Simulation summary

| compound | symmetry | case | theory | remark | result | lab value |
|---|---|---|---|---|---|---|
| Hf2CuGe2 (hafnium copper germanide) | C2/m, #12 | (001) face, thickness t = 8.6 Å | PBEsol | - | E_surf 1.95 J/m² | - |
| Nb-Mo-Mn compound Nb6Mo5Mn | Immm, #71 | (001) face, thickness t = 6.7 Å | SevenNet-l3i5 (machine-learned potential) | - | E_surf 2.09 J/m² | - |
| La-Ag-Ga compound La4AgGa | P4/mcc, #124 | Ca(La), 1 in every 16 substituted | r2SCAN | - | a 7.860 Å; length of lattice vector c 5.901 Å; average distance from the dopant site to its 11 nearest neighbors 3.624 Å; atomic volume change ΔΩ/Ω0 1.457 % | - |
| Hg3Se2Te | Cc | (010) surface, 6.7 Å film | PET-OMAD-S+D3(BJ) (machine-learned potential) | - | E_surf 0.40 J/m² | - |
| Na2PtS2 (sodium platinum sulfide) | Immm, #71 | - | HSE06 | doubtful | electron effective mass m* 0.41 m_0 | - |
| PbZrO3 (lead zirconium oxide) | Imma, #74 | Pb(Zr)⁰, supercell of 30 atoms | HSE06 | - | computed widest DOS gap near the Fermi level EF 3.144 eV; computed ε(lowest unoccupied) − ε(highest occupied) 3.144 eV | - |
| α-vanadia | Pmmn, #59 | Br(O) (1-fold site), 1 in every 20 substituted | RS-DDH | - | computed widest DOS gap near the Fermi level EF 1.507 eV; computed ε(lowest unoccupied) − ε(highest occupied) 1.294 eV; cell spin magnetic moment 1 Bohr magnetons; maximum atom-resolved spin moment 0.648 Bohr magnetons | undoped V2O5 (Pmmn): band gap = 2.06 eV (powder, diffuse reflectance) |
| Li3Ba2NbN4 (lithium barium niobium nitride) | C2/c, #15 | V(Ba)⁰, supercell of 60 atoms | r2SCAN+D3(BJ) | - | cell spin magnetic moment 2 Bohr magnetons; maximum atom-resolved spin moment 0.340 Bohr magnetons | - |